r²SCAN+rVV10 gives Fm-3m ThO2(111) grown on P-3m1 Nd2O2Se(0001) a work of separation of 2.41 J/m², a shortest distance across of 2.34 Å and an interface dipole of 0.380 eV. r²SCAN+rVV10 gives Fm-3m NaBr(100) grown on I-42d AgGaSe2(110), lattice match 2 a work of separation of 0.253 J/m², a shortest distance across of 2.63 Å and an interface dipole of -0.895 eV. r²SCAN+rVV10 gives Fm-3m KBr(110) grown on Pnma SnSe(100), lattice match 2 a work of separation of 0.266 J/m², a shortest distance across of 3.15 Å and an interface dipole of -0.451 eV. r²SCAN+rVV10 with HSE06 band edges gives the 1L MoTe2/HfSiS interface (remark: this method failed a lab check: a barrier's change between two contacts, against spectra) an electron barrier of 1.00 eV and a hole barrier of 0.375 eV. r²SCAN+rVV10 with HSE06 band edges predicts that Fm-3m RbF(100) on F-43m GaAs(100) has a valence offset (film less substrate) of -5.14 eV and a conduction offset (film less substrate) of 1.29 eV. r²SCAN+rVV10 predicts that Pnma SrRuO3(100) on Pnma LaGaO3(100) (remark: this method failed a lab check: work of separation) has a work of separation of 3.28 J/m². r²SCAN+rVV10 with HSE06 band edges predicts that P4/nmm SrHCl(001) deposited on Pc Ag2ZnSiS4(010) has a valence offset (film less substrate) of -0.126 eV and a conduction offset (film less substrate) of 1.93 eV. r²SCAN+rVV10 gives P-3m1 MgCl2(0001) grown on Pna21 ZnSiN2(100) a work of separation of 0.288 J/m², a shortest distance across of 3.21 Å and an interface dipole of -0.197 eV. r²SCAN+rVV10 predicts that I-42d MgSiAs2(101) grown on F-43m AlSb(100) has a work of separation of 1.20 J/m², a shortest distance across of 2.45 Å and an interface dipole of -0.417 eV. r²SCAN+rVV10 predicts that Fm-3m ScSb(100) grown on Fm-3m BaS(100) has a shortest distance across of 2.54 Å and an interface dipole of 1.15 eV. r²SCAN+rVV10 with HSE06 band edges gives Fd-3m MgAl2O4(100) deposited on Fm-3m ThO2(110), lattice match 2 a valence offset (film less substrate) of -0.625 eV and a conduction offset (film less substrate) of 0.614 eV. r²SCAN+rVV10 with HSE06 band edges predicts that P63mc AlN(10-10) with a Pm-3m FeRh(100) overlayer (remark: this method failed a lab check: a barrier's change between two metals on one substrate) has an electron barrier of 3.37 eV and a hole barrier of 2.27 eV. r²SCAN+rVV10 predicts that Co(0001) on top of WO3(−101) (remark: this method failed a lab check: a work of adhesion's change between two substrates) has a work of separation of 0.980 J/m², a work of adhesion (at most twice the metal's surface energy) of 0.980 J/m² and a contact angle of 128 degrees. r²SCAN predicts that rhombohedral Zr2Al4C5 (zirconium aluminum carbide) (R-3m) has a density of 4.40 g/cm³, an energy above competing phases of 29 meV/atom, a cohesive energy of 6.31 eV/atom and a states at Fermi level of 0.17 per eV per atom. HSE06 gives MgHg2ZnS4 (Pmn21) (carriers: electrons) an electron mass in HSE06, in the lightest direction of 0.17 mₑ, an electron mass in HSE06, in the heaviest direction of 0.19 mₑ, an assured density-of-states mass of the electrons in HSE06 of 0.18 mₑ, a complexity factor of the electrons in HSE06 of 0.9, an assured complexity factor of the electrons in HSE06 of 0.9 and a least vertical distance from the electrons' band to the next, near its edge, in HSE06 of 1.17 eV. r²SCAN+rVV10 with HSE06 band edges gives Fm-3m BaO(100) with a Fm-3m Rh2P(100) overlayer (remark: this method failed a lab check: a barrier's change between two metals on one substrate) an electron barrier of 0.0211 eV and a hole barrier of 3.21 eV. r²SCAN+rVV10 predicts that P-3m1 Sc2C(01-11) grown on Pnma NiSi(011) has a work of separation of 2.99 J/m², a shortest distance across of 1.87 Å and a contact potential of -1.60 eV. r²SCAN+rVV10 with HSE06 band edges gives Fm-3m MgS(100) with a P-421c Pd4Se(001) overlayer (remark: this method failed a lab check: a barrier's change between two metals on one substrate) an electron barrier of 2.00 eV and a hole barrier of 1.84 eV. PBEsol gives trigonal NiCuAl3 intermetallic (P3m1) an energy of formation of -0.43 eV/atom. r²SCAN+rVV10 with HSE06 band edges predicts that P-3m1 CaI2(0001) deposited on P63/mmc InSe(0001) has a valence offset (film less substrate) of -1.33 eV and a conduction offset (film less substrate) of 1.82 eV. r²SCAN+rVV10 gives Fm-3m KBr(100) grown on Ibam Na3AgO2(001) a work of separation of 0.379 J/m², a shortest distance across of 2.68 Å and an interface dipole of 0.835 eV. r²SCAN gives Rb2CaHf3O8 (R-3m) an energy of formation of -3.23 eV/atom. a dielectric-dependent hybrid + SOC gives the SrHfO3/SrZr0.5Hf0.5O3 heterojunction (substrate: SrZr0.5Hf0.5O3(001)) (remark: this method failed a lab check: barrier for electrons) an electron barrier from the first layer into the second of -0.287 eV. r²SCAN predicts that Ba2YTaO6 (I4/m) has a calculated least direct gap of 4.09 eV. When Ba2YTaO6 (Fm-3m) is measured, the band gap is 4.6 eV (powder, diffuse reflectance). r²SCAN+rVV10 gives P42/nmc HfO2(100) grown on I-42d CuAlS2(110) a work of separation of 1.93 J/m², a shortest distance across of 1.82 Å and an interface dipole of -2.66 eV. r²SCAN+rVV10 predicts that C2/m MgV2O6(10-1) grown on P4/nbm BaAl2Te4(100) has a work of separation of 0.342 J/m², a shortest distance across of 2.74 Å and an interface dipole of -0.503 eV. r²SCAN+rVV10 with HSE06 band edges gives P21 HfZrO4(001) [ferroelectric hafnia (100)] deposited on I-42m Cu2ZnGeS4(001) a valence offset (film less substrate) of -3.43 eV and a conduction offset (film less substrate) of 0.626 eV. r²SCAN+rVV10 with HSE06 band edges predicts that I4/mmm Ca4P2O(110) on R-3m KLaO2(0001) has a valence offset (film less substrate) of 2.53 eV and a conduction offset (film less substrate) of -0.565 eV. PBEsol predicts that the (001) surface of orthorhombic Ti3P (titanium phosphide) (Pnma) has a surface energy of 2.36 J/m2. r²SCAN+rVV10 gives P42/mnm SnO2(110) grown on Cmc21 Sr2Nb2O7(010), lattice match 2 a work of separation of 0.483 J/m², a shortest distance across of 2.56 Å and an interface dipole of -0.0674 eV. r²SCAN+rVV10 predicts that NiAs-type VTe (P63/mmc) has a calculated least direct gap of 0.49 eV and a calculated band gap with spin-orbit coupling of 0.37 eV. r²SCAN predicts that the (013) surface of monoclinic NbV2W7 intermetallic (P2/m) has a work function of 4.44 eV.